- MgZn2O3 in Cm, neutral O interstitial, 36-atom cell, from the pure elements: MACE-MPA-0 (machine-learned potential) formation energy 1.23 eV
- PdAu in P4/nmm, no. 129: PBE (remark: doubtful) density of states within about 0.2 eV of the Fermi level 0.821 states/eV per atom
- MnGa(0 0 1) surface in P213, no. 198, 4.7 Å film: PBEsol computed band gap 0.00 eV
- YB6 in Pm-3m, no. 221, neutral missing Y atom (v_Y), 28-atom cell, Y-rich: PET-OMAD-S (machine-learned potential) formation energy 3.33 eV
- Zn3SSeTe(0 1 0) surface in Cm, no. 8, 4.1 Å film: PET-MAD-S 1.6+D3(BJ) (machine-learned potential) surface energy 0.46 J/m2
- Co3B(1 0 0) surface in Pnma, no. 62, 7.6 Å film: optB86b-vdW work function 4.92 eV
- GaAl3As4 in Cm, (010) surface, 6.0 Å film: HSE06@PBE computed smallest direct gap 1.628 eV [experimental value: bulk Ga0.25Al0.75As (alloy, F-43m): smallest direct gap = 2.42 eV (300 K, Schottky barrier photoresponse)]
- Cu3CdAl8 in Cmmm, no. 65: PBEsol lattice constant a 8.269 Å, lattice constant b 11.86 Å, lattice constant c 4.104 Å
- ZrTiSi2(0 1 0) surface in Pmc21, no. 26, 10.3 Å film: PBEsol surface energy 2.53 J/m2
- In5GaTe4Se2, nanosheet: PBEsol energy of mixing from In5GaSe6 and In5GaTe6 as such sheets 3.173 meV/atom
- In2GaAl3N6 in Cm, no. 8, Hg dopant on an Al site (Hg_Al) (site 3 of 3), 16.7% Hg: WC computed widest gap near the Fermi level 1.038 eV, computed gap between filled and empty levels 0.000 eV
- VO2(0 0 1) surface in Pnma, no. 62, 4.2 Å film: PBEsol work function 4.53 eV [experimental value: VO2 (P21/c): work function = 4.81 eV]
- Hf6ZrInN8 in Fm-3m, no. 225: TPSS (remark: doubtful: it includes the strain energy of another functional's geometry) formation energy -1.50 eV/atom
- Nb3CN2(0 0 1) surface in Immm, no. 71, 18.8 Å film: PBEsol density of states within about 0.2 eV of the Fermi level 0.426 states/eV per atom
- CrFe2Al(1 1 0) surface in Fm-3m, no. 225, 4.0 Å film: PBE (remark: doubtful) density of states within about 0.2 eV of the Fermi level 1.155 states/eV per atom, spin polarisation near the Fermi level 2.98 %, largest spin moment on one atom 1.708 μB
- yellow TlI: PET-OMat-S (machine-learned potential) (remark: doubtful: it includes the strain energy of another functional's geometry) formation energy -0.76 eV/atom [experimental value: formation enthalpy = -124.3 kJ/mol (298 K)]
- MgMnS2 in Cm, (010) surface, 7.3 Å film: WC (remark: not the ground state) magnetic moment 1.25 μB/atom
- ZnBi2Se4 in R-3m, sheet, 1 layer: PBE+D3(BJ) mean distance to the nearest neighbour 2.776 Å, height between the outermost atoms 10.00 Å, lattice constant a 4.031 Å
- molybdomenite (PbSeO3), Au dopant on a Pb site (Au_Pb), 1 in 6: vdW-DF computed widest gap near the Fermi level 2.037 eV, computed gap between filled and empty levels 0.192 eV [experimental value: undoped PbSeO3 (P21/m): band gap = 3.17 eV]
- B3 AlP(1 1 0) surface, 7.7 Å film: HSE06@PBE electron affinity 4.16 eV
- AlBN2(11-20) surface in R3m, no. 160, 4.3 Å film: rSCAN (remark: doubtful: it includes the strain energy of another functional's geometry) surface energy 1.81 J/m2
- pyrolusite (MnO2): PW91 (remark: not the ground state; doubtful) density of states within about 0.2 eV of the Fermi level 0.141 states/eV per atom, spin polarisation near the Fermi level 23.21 %
- BaSrCd2As4O14 in P1, no. 1: PBEsol (remark: doubtful) hole mass (harmonic mean over directions) 2.388 m_e
- TaNbS2Se2 in P3m1, no. 156, Br dopant on a Se site (Br_Se) (site 1 of 4), 8.33% Br: r2SCAN+rVV10 (remark: doubtful) density of states within about 0.4 eV of the Fermi level 0.627 states/eV per atom
- InAl3Ga2As6 in P3m1, C substituting for As (site 2 of 6), 4.17% C: PBEsol (remark: doubtful: the moment doesn't fit the electron count, so bands are partly filled on this k-mesh) net spin moment of the cell 0.553 μB, largest spin moment on one atom 0.041 μB
- Ru2Sb2TeS in P21, (001) surface, 12.0 Å film: PBE work function 4.05 eV
- D022 NbAl3 in I4/mmm, no. 139, Zn dopant on an Al site (Zn_Al) (site 2 of 2), 1 in 27: r2SCAN lattice constant a 3.822 Å, lattice constant c 8.595 Å, mean distance from the doped site to its 12 nearest neighbours 2.804 Å, change in volume per atom -0.092 %
- CuPt-ordered Ga2AsSb(11-20) surface, 8.3 Å film: PBE electron affinity 3.80 eV
- NaBiS2 in R-3m, no. 166: HSE06 computed smallest direct gap 2.267 eV [experimental value: NaBiS2 (alloy, Fm-3m): band gap = 1.4 eV (nanostructure, optical absorption)]
- theta-Al2Cu in I4/mcm, neutral H interstitial, 24-atom cell: PBE largest shift of a host atom 0.292 Å
- Sn2PbO4 in P42/mbc, no. 135: r2SCAN volume 17.9 Å³/atom
- Ni4AgCuSn2 in R-3m: PBE+D2 density of states within about 0.4 eV of the Fermi level 0.578 states/eV per atom